Calculated properties

| Formula | Symmetry | Case | observed | Theory | Remark | Result |
|---|---|---|---|---|---|---|
| barium orthovanadate | R-3m, rhombohedral | Hf(V) defect, 1/4 substitution | - | LDA | - | net spin moment of the cell 1 μB; largest spin moment on one atom 0.358 μB |
| Ag2Cu3F8 | C2/m | (110) surface, 5.1 Å film | - | r²SCAN+rVV10 | - | electron affinity 5.40 eV |
| ordered MgAl₁.₅Ga₀.₅S₂Se₂ | P1, triclinic | - | - | r²SCAN | - | volume 23.9 Å³/atom |
| lanthanum iron silicide LaFeSi₂ | Cmcm, orthorhombic | (100) slab, d_slab = 8.2 Å | - | optB88-vdW | - | calculated band gap 0.00 eV |
| HfTaSe2Te2 | P2/m | sheet, 2 layers | - | r²SCAN+rVV10+SOC | - | density of states within about 0.2 eV of the Fermi level 0.448 states/eV per atom |
| ordered In₀.₅Al₁.₅BAs₃ | P1, triclinic | Si(B) defect (site 1 of 2), 1/4 substitution | - | r²SCAN | - | substitution energy -0.82 eV |
| A15 Nb₃Te | - | - | a = 5.261 Å | r²SCAN | - | lattice constant a 5.270 Å |
| gold nickel antimonide AuNiSb | F-43m, cubic | neutral V(Sb) defect, 24-atom supercell | - | PBEsol+DMFT | - | largest lasting moment of a d shell in the paramagnet 0.123 μB; largest instantaneous moment of a d shell 0.974 μB |
| (10-10) Ti₃Ni₃Ge₂Si surface | P-62m, hexagonal | d_slab = 10.7 Å | - | HSE12s | doubtful: it includes the strain energy of another functional's geometry | surface energy 2.43 J/m2 |
| Hf5Zr3N8 | P2/m | C substituting for N (site 1 of 4), 12.5% C | - | GGA-PBEsol | - | density of states within about 0.4 eV of the Fermi level 0.272 states/eV per atom |
| MgAgSe₂O₆ | C2/m, monoclinic | Sb(Se) defect, 1/6 substitution | - | r²SCAN+D3(BJ) | - | substitution energy 0.17 eV |
| Ti₄SiC₂Sb | P-6m2, hexagonal | - | - | GGA-PBEsol | - | lowest optical phonon at the zone centre (negative if imaginary) 95.05 cm⁻¹ |
| TaMo₃Ge₄Si₄ | Pm, monoclinic | neutral V(Si) defect (next to 2 Ge, 2 Mo, 2 Si and 2 Ta), 24-atom simulation cell, with respect to the elemental phases | - | GGA-PBEsol | - | formation energy 3.14 eV |
| iridium nickel antimonide IrNi₂Sb₆ | P-31m, trigonal | (10-10) slab, d_slab = 11.5 Å | - | GGA-PBEsol | - | calculated band gap 0.00 eV |
| intermetallic CaCu₄Zn₂ | - | film, in (101) orientation,, film thickness ~8 Å, plane indexed on the ordered lattice, Ag replacing the outermost Cu atoms | - | GGA-PBEsol | - | density of states within about 0.2 eV of the Fermi level 0.445 states/eV per atom |
| intermetallic Sr₂Pt₃PdAl₄ | P-4m2, tetragonal | neutral Pt(Al) defect (site 1 of 3), 30-atom supercell | - | GGA-PBEsol | - | density of states within about 0.4 eV of the Fermi level 0.471 states/eV per atom |
| ordered Ga₀.₂Al₀.₈N | Cm, monoclinic | neutral Fᵢ defect, 50-atom supercell | - | GGA-PBEsol | doubtful | net spin moment of the cell 0.205 μB; largest spin moment on one atom 0.021 μB |
| Au5Zn2 | C2/c | (001) surface, 7.3 Å film | - | GGA-PBEsol | - | calculated band gap 0.00 eV |
| SrTeF6 | C2/m | (010) surface, 9.5 Å film | - | r²SCAN+D3(BJ)+SOC | - | surface energy 0.46 J/m2 |
| vanadium gallium fluoride VGaF₆ | P-1, triclinic | - | - | HSE | - | largest spin moment on one atom 1.870 μB |
| intermetallic PtCo₂Ru₂Al₅ | C2/m, monoclinic | - | - | BEEF-vdW | - | formation energy -0.45 eV/atom |
| cobalt rhodium fluoride CoRhF₆ | R-3, rhombohedral | (11-20) slab, d_slab = 12.4 Å | - | GGA-PBEsol | - | work function 7.42 eV |
| AuInCr4S8 | F-43m | - | - | LDA | - | largest spin moment on one atom 2.896 μB |
| strontium magnesium germanide SrMgGe₃ | Cmcm, orthorhombic | (001) slab, d_slab = 8.1 Å | - | HSEsol | doubtful: it includes the strain energy of another functional's geometry | surface energy 0.74 J/m2 |
| lanthanum gold oxide LaAuO₃ | P2₁/m, monoclinic | - | - | SevenNet-l3i5 (machine-learned potential) | - | formation energy -1.88 eV/atom |
| (100) intermetallic LaCu₂GaSn surface | P4/nmm, tetragonal | d_slab = 6.6 Å | - | GGA-PBEsol | - | density of states within about 0.2 eV of the Fermi level 0.877 states/eV per atom |
| ordered TaW₁.₅Mo₀.₅N₃ | Cm, monoclinic | neutral V(N) defect (next to 1 Ta and 5 W), 36-atom supercell | - | r²SCAN | - | density of states within about 0.4 eV of the Fermi level 0.359 states/eV per atom |
| Sc₂Rh₄ZnAgB | I4mm, tetragonal | - | - | MACE-MPA-0 (machine-learned potential) | - | formation energy -0.64 eV/atom |
| intermetallic Fe₃Sn₄ | C2/m, monoclinic | - | - | HSE | - | density of states within about 0.4 eV of the Fermi level 0.309 states/eV per atom; largest spin moment on one atom 2.806 μB |
| PtCoCu2Al4 | I4/mmm | - | - | r²SCAN | doubtful: two programs disagree under PBEsol | refractive index at 193 nm 1.613 |
| BaSrNH | Cm, monoclinic | - | - | MACE-MPA-0 (machine-learned potential) | - | formation energy -0.56 eV/atom |
| Mo2CoB2 | Immm | (100) surface, 9.4 Å film | - | MACE-MPA-0 (machine-learned potential) | - | surface energy 3.81 J/m2 |